First-principles data

At the DFT (PBEsol) level, Pd₃Zr₂Mg in #123 shows a Drude plasma energy (mean over directions) of 5.116 eV, a Drude plasma energy (in the basal plane) of 5.523 eV, a Drude plasma energy (along c) of 4.187 eV, a resistivity times mean free path, ρλ (mean over directions) of 9.845 10⁻¹⁶ Ω m², a resistivity times mean free path, ρλ (in the basal plane) of 8.317 10⁻¹⁶ Ω m² and a resistivity times mean free path, ρλ (along c) of 15.56 10⁻¹⁶ Ω m².
According to RPA@r2SCAN, ordered NaAl₀.₅In₀.₅H₄ in #38 has an energy of mixing from NaInH4 and NaAlH4 in the Cmcm structure of 2.665 meV/atom.
At the LAK level, ScAsS in P4/nmm (remark: doubtful: it includes the strain energy of another functional's geometry) shows a formation energy of -1.41 eV per atom.
According to hybrid DFT (HSE06), Sn₂CaSb in #123 (-4.5% biaxial strain parallel to (001)) has a calculated band gap of 0.00 eV.
At the DFT (PBEsol) level, Bi₄Ga₄CdTe in #160 shows a formation energy of -0.02 eV per atom.
At the rev-vdW-DF2 level, RuTi₅ in #65 ([100] axis strained uniaxially by +3%) shows a density of states within about 0.2 eV of the Fermi level of 1.297 states/eV per atom.
At the MACE-MPA-0 (machine-learned potential) level, AuAgW₁₀ in #12 shows a volume of 16.1 Å³ per atom.
At the hybrid DFT (HSE06) level, HgCs₂SiSe₄ in #82 (cell parameters taken from Cs₂HgGeSe₄) shows a mean distance to the nearest neighbour of 2.703 Å and a mean distance from the Si site to its 4 nearest neighbours of 2.295 Å.
At the RPA@PBEsol level, Hg2CuTi-type GaCoTi₂ (remark: doubtful: it includes the strain energy of another functional's geometry) shows a formation energy of -0.25 eV per atom.
At the hybrid DFT (HSE06) level, FeRuZrSc in #216 (-2.25% biaxial strain parallel to (001)) shows a volume of 15.5 Å³ per atom.
At the r2SCAN+D3(BJ)-ATM level, SrBaAsBr in #160 shows a highest zone-centre vibration of the computed cell of 157.7 cm⁻¹.
According to hybrid DFT (HSE06), Mo2CSi in Pmn21 has a formation energy of -0.09 eV per atom.
In the lab, MgO (cubic, Fm-3m) at ambient pressure shows a band gap of 7.5 eV. According to DFT (PBEsol), h-MgO in P63/mmc (at 8 GPa) has a calculated smallest direct gap of 3.555 eV.
According to rVV10, MoTlOCl4 in C2 (+1.5% biaxial strain in the (100) plane, other dimensions held) has a net magnetic moment of 0.14 μB per atom.
Experimentally, unstrained SiC (27-layer polytype, R3m) has a volume of 10.34 Å³/atom (diffraction). At the GFN1-xTB (tight binding) level, 27R-SiC ([0001] axis strained uniaxially by +2%) shows a volume of 11.4 Å³ per atom.
At the r2SCAN+D3(BJ) level, AlSrF₆ in #225 (+3.6% biaxial strain parallel to (001)) shows a density of states within about 0.2 eV of the Fermi level of 1.764 states/eV per atom.